Within PBE+D3, 2H-AlP (under an applied pressure of 0.5 GPa) (remark: without LO-TO splitting) is found to have a top zone-centre optical mode of 438 cm⁻¹.
Within PET-OMat-S (machine-learned potential), orthorhombic Ga3Al3Sb4As2 (No. 25) (remark: without LO-TO splitting) is found to have a top zone-centre optical mode of 338 cm⁻¹.
tetragonal SrAl4 (No. 139) (-0.8% (100) biaxial strain) was studied in PBEsol (remark: without LO-TO splitting), where its top zone-centre optical mode equals 380 cm⁻¹.
In the lab, Si0.5Ge0.5 (diamond-type random alloy, Fd-3m) shows a highest zone-centre phonon of 490 cm⁻¹ (film, 300 K, Raman scattering). zincblende SiGe (under an applied pressure of 3 GPa) was studied in revTPSS (remark: without LO-TO splitting), where its top zone-centre optical mode equals 423 cm⁻¹.
cubic Al4AsP3 (No. 215) was studied in r2SCAN (remark: without LO-TO splitting), where its top zone-centre optical mode equals 429 cm⁻¹.
Within PBE+D3, rhombohedral Cd2SSe (No. 160) (+1% (0001) biaxial strain) (remark: without LO-TO splitting) is found to have a top zone-centre optical mode of 256 cm⁻¹.
monoclinic GaB3N2As2 (No. 8) was studied in GFN1-xTB (tight binding) (remark: without LO-TO splitting), where its top zone-centre optical mode equals 1025 cm⁻¹.
Within PBE, CrB-type SrSi (No. 63) (remark: without LO-TO splitting) is found to have a top zone-centre optical mode of 335 cm⁻¹.